Calculated properties

r²SCAN predicts that PtN2 (Pa-3) (remark: without LO-TO splitting) has a highest phonon wavenumber at q = 0 (without LO–TO splitting) of 903 cm-1. As measured, PtN2 (Pa-3) has a highest zone-centre phonon of 891 cm⁻¹ (Raman).

SevenNet-l3i5 (machine-learned potential) predicts that TiAgZnAl (F-43m) (remark: without LO-TO splitting) has a highest phonon wavenumber at q = 0 (without LO–TO splitting) of 209 cm-1.

WC gives cubic indium orthoniobate (InNbO<sub>4</sub>) (F-43m, cubic) (remark: without LO-TO splitting) a highest phonon wavenumber at q = 0 (without LO–TO splitting) of 975 cm-1. In experiments on InNbO4 (P2/c), the highest zone-centre phonon is 817 cm⁻¹ (powder, Raman spectroscopy).

HSEsol predicts that rhombohedral nickel metasilicate (NiSiO<sub>3</sub>) (R-3, rhombohedral) (remark: without LO-TO splitting) has a highest phonon wavenumber at q = 0 (without LO–TO splitting) of 814 cm-1.

HSE06 predicts that cubic AuCoP (F-43m, cubic) (remark: without LO-TO splitting) has a highest phonon wavenumber at q = 0 (without LO–TO splitting) of 225 cm-1.

PBEsol predicts that Mg3Zn2O5 (R-3m) (remark: without LO-TO splitting) has a highest phonon wavenumber at q = 0 (without LO–TO splitting) of 647 cm-1.

HSE06 gives CdCo2P2 (I4/mmm) (+1.5% biaxial strain in the (100) plane, other dimensions held) (remark: without LO-TO splitting) a highest phonon wavenumber at q = 0 (without LO–TO splitting) of 484 cm-1.

MACE-MPA-0 (machine-learned potential) predicts that cubic Zr<sub>3</sub>SiC (Pm-3m, cubic) (remark: without LO-TO splitting) has a highest phonon wavenumber at q = 0 (without LO–TO splitting) of 346 cm-1.

PBEsol predicts that tetragonal RhCu (I4<sub>1</sub>/amd, tetragonal) (remark: without LO-TO splitting) has a highest phonon wavenumber at q = 0 (without LO–TO splitting) of 256 cm-1.

PET-OMat-S (machine-learned potential) gives tetragonal Pt<sub>3</sub>RhCu<sub>2</sub>Al<sub>6</sub> (I4mm, tetragonal) (+2% biaxial strain in the (001) plane) (remark: without LO-TO splitting) a highest phonon wavenumber at q = 0 (without LO–TO splitting) of 336 cm-1.

PBEsol gives CsGeSbBr6 (P312) (remark: without LO-TO splitting) a highest phonon wavenumber at q = 0 (without LO–TO splitting) of 191 cm-1.

PET-OMAD-S (machine-learned potential) gives tetragonal Mg<sub>2</sub>La<sub>2</sub>Pd (I4/mmm, tetragonal) (on the lattice of Mg2Sc2Pd) (remark: without LO-TO splitting) a highest phonon wavenumber at q = 0 (without LO–TO splitting) of 311 cm-1.

r2SCAN+D3(BJ) gives orthorhombic SiGeCl<sub>4</sub> (Pmn2<sub>1</sub>, orthorhombic) (+3% biaxial strain in the (100) plane) (remark: without LO-TO splitting) a highest phonon wavenumber at q = 0 (without LO–TO splitting) of 607 cm-1.

PBEsol predicts that rhombohedral Hg<sub>5</sub>S<sub>3</sub>SeTe (R3m, rhombohedral) (on the lattice of Cd5S3SeTe) (remark: without LO-TO splitting) has a highest phonon wavenumber at q = 0 (without LO–TO splitting) of 281 cm-1.

PBEsol gives tetragonal CuAuAgIn (P4<sub>2</sub>/mmc, tetragonal) (remark: without LO-TO splitting) a highest phonon wavenumber at q = 0 (without LO–TO splitting) of 168 cm-1.

r2SCAN+D3(BJ) gives monoclinic SrBi<sub>2</sub>O<sub>4</sub> (C2/m, monoclinic) (+2% uniaxial strain along [001]) (remark: without LO-TO splitting) a highest phonon wavenumber at q = 0 (without LO–TO splitting) of 681 cm-1.

HSE06 gives tetragonal CoNiZnGa (I-4m2, tetragonal) (remark: without LO-TO splitting) a highest phonon wavenumber at q = 0 (without LO–TO splitting) of 242 cm-1.

LDA predicts that stannite Cu2ZnGeS4 (I-42m) (remark: without LO-TO splitting) has a highest phonon wavenumber at q = 0 (without LO–TO splitting) of 375 cm-1.

LDA predicts that TiS3 (Cmcm) (remark: without LO-TO splitting) has a highest phonon wavenumber at q = 0 (without LO–TO splitting) of 544 cm-1. When TiS3 (type B, P21/m) is measured, the highest zone-centre phonon is 559 cm⁻¹ (Ag diatomic stretching mode, Raman scattering).

PET-MAD-S 1.6+D3(BJ) (machine-learned potential) gives Mg2Cd2HgSeTe4 (Cm) (-3% biaxial strain in the (010) plane, other dimensions held) (remark: without LO-TO splitting) a highest phonon wavenumber at q = 0 (without LO–TO splitting) of 315 cm-1.

r2SCAN+D3(BJ) gives orthorhombic ScTiNO<sub>2</sub> (I2<sub>1</sub>2<sub>1</sub>2<sub>1</sub>, orthorhombic) (remark: without LO-TO splitting) a highest phonon wavenumber at q = 0 (without LO–TO splitting) of 888 cm-1.

EAM (force field) gives tetragonal Ta<sub>5</sub>Fe (P4/mmm, tetragonal) (remark: without LO-TO splitting) a highest phonon wavenumber at q = 0 (without LO–TO splitting) of 198 cm-1.

SevenNet-l3i5 (machine-learned potential) gives monoclinic Pd<sub>2</sub>CoNi (C2/m, monoclinic) (remark: without LO-TO splitting) a highest phonon wavenumber at q = 0 (without LO–TO splitting) of 257 cm-1.

PBEsol gives orthorhombic Cu<sub>2</sub>HgTiSe<sub>2</sub>Te<sub>2</sub> (Fmm2, orthorhombic) (remark: without LO-TO splitting) a highest phonon wavenumber at q = 0 (without LO–TO splitting) of 313 cm-1.

PBEsol predicts that tetragonal LaAlPAs (P-4m2, tetragonal) (remark: without LO-TO splitting) has a highest phonon wavenumber at q = 0 (without LO–TO splitting) of 369 cm-1.

MACE-MPA-0+D3(BJ) (machine-learned potential) predicts that monoclinic N<sub>2</sub>S<sub>3</sub>O (Cc, monoclinic) (at 2 GPa) (remark: doubtful: it relaxed to a cell whose proportions differ from the given one's by over 8%; without LO-TO splitting) has a highest phonon wavenumber at q = 0 (without LO–TO splitting) of 995 cm-1.

PBEsol predicts that orthorhombic FrK<sub>3</sub>I<sub>4</sub> (Cmmm, orthorhombic) (remark: without LO-TO splitting) has a highest phonon wavenumber at q = 0 (without LO–TO splitting) of 116 cm-1.

HSE03 gives cubic PdMgSn (F-43m, cubic) (remark: without LO-TO splitting) a highest phonon wavenumber at q = 0 (without LO–TO splitting) of 224 cm-1.

r²SCAN gives MnCo5Ni2 (I4/mmm) (remark: without LO-TO splitting) a highest phonon wavenumber at q = 0 (without LO–TO splitting) of 326 cm-1.

r2SCAN+rVV10 predicts that Pt3S4Se2 (P3m1) (remark: without LO-TO splitting) has a highest phonon wavenumber at q = 0 (without LO–TO splitting) of 338 cm-1.

SOGGA predicts that trigonal Ba<sub>2</sub>SrAs<sub>2</sub> (P-3m1, trigonal) (remark: without LO-TO splitting) has a highest phonon wavenumber at q = 0 (without LO–TO splitting) of 145 cm-1.

MACE-MPA-0 (machine-learned potential) predicts that orthorhombic AgSn<sub>4</sub> (Ccce, orthorhombic) (remark: without LO-TO splitting) has a highest phonon wavenumber at q = 0 (without LO–TO splitting) of 127 cm-1.